1. WIrO4 in Pmmm: r2SCAN (remark: doubtful: the average over energy may be far from the value at the Fermi level itself, and can even change the other way) DOS within ~0.4 eV of EF 0.465 states/eV per atom
2. Mn2Ni2N (manganese nickel nitride) in Cmmm: PET-OMat-S (machine-learned potential) wavenumber of the lowest-lying optical phonon at the Brillouin zone centre (negative if imaginary) -93.63 cm⁻¹
3. GeSb2Se4, isolated sheet: LDA (remark: doubtful) E_vac − E_CBM 4.8 eV
4. GaAlO3 in R3m: HSE06 calculated minimum direct band gap 4.795 eV [expt.: GaAlO3 (alloy, R-3c): band gap = 6.45 eV (film, XPS energy-loss onset)]
5. NaCu3O2 (sodium copper oxide) in R-3m: PBE+U cell volume per atom 16 Å3/atom
6. molybdenum dibromide dioxide, isolated sheet, +0.5% in-plane biaxial strain: PBE E_vac − E_CBM 5.5 eV
7. nickel: CHGNet 0.3.0 (machine-learned potential) bulk modulus B0 216 GPa [expt.: bulk modulus = 176 GPa (fcc, polycrystal)]
8. FeAsS in P21/c, -4.5% biaxial strain in the (100) plane: PBE (remark: doubtful) a-axis lattice constant 5.791 Å, lattice parameter b 5.412 Å, unit-cell edge length c 5.498 Å, density 6.716 g cm⁻³, average nearest-neighbour interatomic distance 2.180 Å, minimum first-shell distance around S 2.120 Å [expt.: FeAsS (P21/c): a = 5.761, b = 5.684, c = 5.767 Å (single crystal, 298 K, single-crystal X-ray diffraction, on the paper's own axes); unstrained FeAsS (arsenopyrite, P21/c): density = 6.07 g/cm³ (specific gravity)]
9. VInO3 in R3c: PBE cell volume per atom 12 Å3/atom
10. wurtzite cadmium telluride in P63mc: r2SCAN (remark: without LO-TO splitting) highest optical phonon frequency at Γ 143 cm⁻¹ [expt.: CdTe (F-43m): highest zone-centre phonon = 141 cm⁻¹ (Raman scattering)]
11. pre-perovskite PbTiO3 in I4/m, +0.75% biaxial strain in the (001) plane: PBE a-axis lattice constant 12.78 Å, unit-cell edge length c 3.784 Å, density 6.519 g cm⁻³, average nearest-neighbour interatomic distance 1.932 Å, minimum first-shell distance around O 1.783 Å, longest O bond length in the first coordination shell 1.961 Å [expt.: unstrained PbTiO3 (P4mm): density = 7.78 g/cm³ (ceramic); unstrained PbTiO3 (I4/m): a = 12.385, c = 3.82 Å (293 K, diffraction)]
12. ScPb2TaO6 (scandium lead tantalum oxide) in Amm2: AM05 calculated minimum direct band gap 2.880 eV
13. chromium diselenide, isolated sheet: PBE (remark: not the ground state) magnetic moment 0.7 Bohr magnetons per atom
14. TiMoN2 in P-3m1: PET-OMAD-S (machine-learned potential) formation energy per atom -1.2 eV atom⁻¹
15. antimony sulfide, isolated sheet, uniaxial strain εyy = +2%, y in-plane and ⊥ shortest lattice vector: r2SCAN (remark: doubtful: the k-points may have missed a band edge, or a crossing of bands) hole effective mass mh* harmonically averaged over directions 1.434 m0
16. SrFe3Sn6 intermetallic in Cmcm: PBE formation energy per atom -0.1 eV atom⁻¹
17. Sr2ZrTiO6 (strontium zirconium titanium oxide) in I4/m, +5.4% shear, axes [100] and [001]: PBEsol average nearest-neighbour interatomic distance 2.093 Å, minimum first-shell distance around O 1.952 Å, longest O bond length in the first coordination shell 2.093 Å
18. HfBaO2S in P4/mmm: PBEsol formation energy per atom -2.8 eV atom⁻¹
19. NiMn in P4/mmm, +1.5% uniaxial strain along [001]: PBEsol average transverse strain -0.534 %
20. hafnium titanate in P21/m: PBE (remark: doubtful) effective mass of electrons 2.49 m0
21. SnCd2F6 (tin cadmium fluoride) in I4/mmm: PBE cell volume per atom 15 Å3/atom
22. P in Cmce, at 0.5 GPa: PBE+D3(BJ) wavenumber of the lowest-lying optical phonon at the Brillouin zone centre (negative if imaginary) 85.47 cm⁻¹
23. Be3CdSeTe3 in Pmm2: PBEsol density 5.330 g cm⁻³, average nearest-neighbour interatomic distance 2.379 Å, a-axis lattice constant 4.030 Å, lattice parameter b 8.052 Å, unit-cell edge length c 5.773 Å, mean bond length between the Be site and its 4 nearest neighbours 2.418 Å
24. spinel cobalt chromite: LDA magnetic moment 0.4 Bohr magnetons per atom [expt.: saturation moment per atom = 0.0257 μB (spinel, 4 K)]